{"compound": "Cu2GaAlO4", "space_group": "Pc", "method": "SevenNet-0 (machine-learned potential)", "formation energy [eV/atom]": -1.55}
{"compound": "manganese(II) iodide", "space_group": "P-3m1, trigonal", "system": "at 8 GPa", "method": "rev-vdW-DF2", "remark": "not the ground state", "lattice constant a [Å]": 3.860, "lattice constant c [Å]": 6.195, "density [g/cm³]": 6.412, "mean distance to the nearest neighbour [Å]": 2.778, "shortest distance from I to its first shell of neighbours [Å]": 2.778, "longest distance from I to its first shell of neighbours [Å]": 2.778, "experiment": "MnI2 (CdI2 type, P-3m1) at ambient pressure: a = 4.15 Å; MnI2 (P-3m1) at ambient pressure: density = 5.01 g/cm³"}
{"compound": "iron trigallide", "space_group": "P4_2/mnm, tetragonal", "method": "r2SCAN", "remark": "doubtful", "hole mass (harmonic mean over directions) [m_e]": 1.736}
{"compound": "Co5Pd3Ga2Ge2", "space_group": "Pmm2", "system": "at 4.5 GPa", "method": "PBE", "density of states within about 0.4 eV of the Fermi level [states/eV per atom]": 0.961, "spin polarisation near the Fermi level [%]": -39.77, "largest spin moment on one atom [μB]": 1.072}
{"compound": "Li2C3", "space_group": "C2/m, monoclinic", "method": "PBE+D3(BJ)", "density of states within about 0.2 eV of the Fermi level [states/eV per atom]": 0.144}
{"compound": "VZn2Al", "space_group": "P4/mmm", "system": "-1% biaxial strain in the (100) plane", "method": "LDA", "density of states within about 0.2 eV of the Fermi level [states/eV per atom]": 0.312, "mean Fermi velocity [10⁵ m/s]": 4.631, "energy relative to the unstrained cell [meV/atom]": 2.289, "mean in-plane stress, positive in tension [GPa]": -2.945}
{"compound": "HfNbCl6", "space_group": "Fm-3m, cubic", "method": "RPBE", "density of states within about 0.2 eV of the Fermi level [states/eV per atom]": 0.768, "shear modulus (Hill average) [GPa]": 25.39, "Young's modulus (Hill average) [GPa]": 65.45, "elastic constant C11 [GPa]": 128.5, "elastic constant C12 [GPa]": 13.29, "elastic constant C44 [GPa]": 13.60}
{"compound": "Ta3Nb4VC4", "space_group": "P3m1, trigonal", "method": "MACE-MPA-0 (machine-learned potential)", "remark": "without LO-TO splitting", "highest zone-center phonon [cm-1]": 607}
{"compound": "Pb2TiNbO6", "space_group": "P4/mmm", "method": "PBEsol", "remark": "doubtful: it includes the strain energy of another functional's geometry", "formation energy [eV/atom]": -2.21}
{"compound": "Cd2SnSiN4", "space_group": "Pc, monoclinic", "system": "[010], [001] shear strain component = +1.5%", "method": "MACE-MPA-0 (machine-learned potential)", "energy relative to the unstrained cell [meV/atom]": 0.603, "shear stress [GPa]": 0.911}
{"compound": "AlB2N3", "space_group": "Cmc2_1, orthorhombic", "system": "at 4 GPa", "method": "r2SCAN", "electron effective mass [m_e]": 0.84}
{"compound": "SnGeO4", "space_group": "Cmmm, orthorhombic", "system": "(001) in-plane biaxial strain of -2%", "method": "rigid-ion Morse (force field)", "remark": "without LO-TO splitting", "highest zone-center phonon [cm-1]": 966}
{"compound": "TaNbN2", "space_group": "P-6", "method": "PBE", "elastic constant C33 [GPa]": 629.4, "elastic constant C44 [GPa]": 178.8, "Poisson's ratio (Hill average)": 0.251, "longitudinal speed of sound in a polycrystal [km/s]": 6.987, "transverse speed of sound in a polycrystal [km/s]": 4.027, "elastic Debye temperature [K]": 588.1}
{"compound": "Sm3MnGaS7", "space_group": "P6_3, hexagonal", "method": "PBE", "formation energy [eV/atom]": -1.84}
{"compound": "aktashite (Cu6Hg3As4S12)", "method": "PBE", "volume [Å³/atom]": 21.3, "experiment": "volume = 20.31 Å³/atom (diffraction)"}
{"compound": "InSbSeTe2", "space_group": "R3m, rhombohedral", "system": "[1-100] axis strained by +1.5%, remaining dimensions unchanged", "method": "PET-OMat-S+D3(BJ) (machine-learned potential)", "energy relative to the unstrained cell [meV/atom]": 1.270, "uniaxial stress, positive in tension [GPa]": 0.949}
{"compound": "Na2Mn3VO8", "space_group": "R-3m, rhombohedral", "system": "at 2 GPa", "method": "PBEsol", "volume [Å³/atom]": 10.5}
{"compound": "V8CN", "space_group": "P4/mmm, tetragonal", "method": "MACE-MPA-0 (machine-learned potential)", "elastic constant C44 [GPa]": 15.45}
{"compound": "orthorhombic zinc silicon nitride", "space_group": "Pna2_1, orthorhombic", "system": "at 10 GPa", "method": "r2SCAN", "longest distance from Zn to its first shell of neighbours [Å]": 2.018, "change in volume [%]": -4.156}
{"compound": "CoAgCu4", "space_group": "Pm, monoclinic", "method": "PBE", "formation energy [eV/atom]": 0.18}
{"compound": "SnNiBr4", "system": "2D sheet", "method": "PBEsol", "electron affinity [eV]": 5.36}
{"compound": "LiFePO4", "space_group": "Pnma", "system": "+0.8% biaxial strain in the (100) plane", "method": "PET-OMat-S (machine-learned potential)", "remark": "not the ground state", "energy relative to the unstrained cell [meV/atom]": 0.648, "mean in-plane stress, positive in tension [GPa]": 1.192}
{"compound": "Al3PAs2", "space_group": "Cc", "method": "PBE", "remark": "doubtful", "electron effective mass [m_e]": 0.32}
{"compound": "Ga4TeSe2S", "space_group": "Cm", "system": "-2.4% biaxial strain in the (001) plane", "method": "rev-vdW-DF2", "volume [Å³/atom]": 23.4}